How well do first-principles methods describe Er4Ni13C4 (Cmmm)?

Volume. Calculations give 12.73 Å³/atom with PBE and 12.45 Å³/atom with r2SCAN. Measurements give 12.86 Å³/atom (diffraction).